Simulation summary

Zn₄S₃O in Cm, #8 by PBE+D3(BJ) -> computed smallest direct gap 0.792 eV
lanthanum scandium oxide LaScO₃ in I4/mcm, #140, at 2.5 GPa by PBE -> computed smallest direct gap 3.281 eV; vs experimental value: LaScO3 (Pnma) at ambient pressure: band gap = 6.0 eV (onset of optical conductivity)
ordered Al₀.₇₅Ga₀.₂₅P in P4̄3m, #215, -1.5% uniaxial strain along [001] by HSE06@PBE -> computed smallest direct gap 2.163 eV
ordered Hf₀.₅Ti₀.₅Se₂, sheet by HSE06 -> computed smallest direct gap 0.687 eV